Computed values

With PBEsol+D3(BJ), we obtain for wurtzite indium monoarsenide a mean atomic volume of 28 Å³ per atom. In the lab, InAs (F-43m) shows a volume of 27.79 Å³/atom (diffraction).